## Rh3Co (Pm-3m), +1.5% axial strain in the [110] direction
LDA results
remark: doubtful
cell volume per atom: 12.6 A^3/atom

## ScN (P-6m2)
MS2 results
cell volume per atom: 11.7 A^3/atom
experimental value: ScN (Fm-3m): volume = 10.94 Å³/atom (diffraction)

## CdSe (P63/mmc)
optB88-vdW results
cell volume per atom: 24.2 A^3/atom
experimental value: CdSe (P63mc): volume = 28.05 Å³/atom (diffraction)

## Ta7Co (Im-3m)
r2SCAN+rVV10 results
cell volume per atom: 16.8 A^3/atom

## KNa4I5 (Immm)
PBEsol results
cell volume per atom: 34.9 A^3/atom

## HgPbZn2Te4 (C2/m)
PET-OMat-S (machine-learned potential) results
cell volume per atom: 28.0 A^3/atom

## ZnCdTe2 (R3m)
LDA results
cell volume per atom: 30.4 A^3/atom

## GaBiTe2 (R-3m)
PBEsol results
cell volume per atom: 29.4 A^3/atom